At the rev-vdW-DF2 level, ordered SiTe₀.₂₅S₁.₇₅ (P1, triclinic) shows a shear modulus (Hill average) of 6.86 GPa, a Young's modulus (Hill average) of 17.88 GPa and a Poisson's ratio (Hill average) of 0.304. At the PET-MAD-S 1.6 (machine-learned potential) level, Ti3Ta3GeSi2 (P-62m) shows a shear modulus (Hill average) of 88.67 GPa, a Young's modulus (Hill average) of 224.8 GPa, an elastic constant C11 of 274.1 GPa, an elastic constant C12 of 88.88 GPa, an elastic constant C13 of 121.2 GPa and an elastic constant C33 of 241.8 GPa. At the SevenNet-l3i5 (machine-learned potential) level, C1b MnPtSn shows a shear modulus (Hill average) of 23.11 GPa, a Young's modulus (Hill average) of 64.56 GPa, an elastic constant C11 of 131.8 GPa, an elastic constant C12 of 90.90 GPa, an elastic constant C44 of 25.08 GPa and a Poisson's ratio (Hill average) of 0.397. According to PET-MAD-S 1.6 (machine-learned potential), Hf₄GaSi (I422, tetragonal) has a shear modulus (Hill average) of 77.35 GPa, a Young's modulus (Hill average) of 189.0 GPa, an elastic constant C11 of 209.5 GPa, an elastic constant C12 of 78.78 GPa, an elastic constant C13 of 63.81 GPa and an elastic constant C33 of 189.4 GPa. At the DFT (PBEsol) level, LaAgMo₂O₈ (I4̄, tetragonal) shows a shear modulus (Hill average) of 24.43 GPa, a Young's modulus (Hill average) of 66.58 GPa, an elastic constant C11 of 124.8 GPa and an elastic constant C12 of 71.65 GPa. At the PET-OMat-S (machine-learned potential) level, Ti₃Rh₃Pt₃Cu₂Pd (P1̄, triclinic) shows a shear modulus (Hill average) of 99.39 GPa, a Young's modulus (Hill average) of 257.0 GPa, a highest zone-centre vibration of the computed cell of 241.6 cm⁻¹, an energy of mixing from TiRhPtPd and TiRhPtCu in the Pmmm structure of -2.130 meV/atom, a Poisson's ratio (Hill average) of 0.293 and a longitudinal speed of sound in a polycrystal of 5.267 km/s. According to SevenNet-l3i5 (machine-learned potential), Pd₂Cu₉Au₃ (I4/mmm, tetragonal) has a shear modulus (Hill average) of 34.18 GPa, a Young's modulus (Hill average) of 93.89 GPa, a highest zone-centre vibration of the computed cell of 234.9 cm⁻¹, an energy of mixing from PdAu6 and PdCu6 in the P4/mmm structure of -37.98 meV/atom, a Poisson's ratio (Hill average) of 0.374 and a longitudinal speed of sound in a polycrystal of 3.953 km/s. Measurements on CaCu3Ge4O12 (Im-3) find an ordered moment of 1.1 μB (polycrystal, for Cu, 5 K, SQUID saturation magnetization per Cu). At the B3LYP level, CaCu₃Ge₄O₁₂ (Im3̄, cubic) shows a shear modulus (Hill average) of 132.3 GPa, a Young's modulus (Hill average) of 329.9 GPa, an elastic constant C11 of 397.6 GPa, an elastic constant C12 of 127.2 GPa, an elastic constant C44 of 130.4 GPa and a largest spin moment on one atom of 0.723 μB.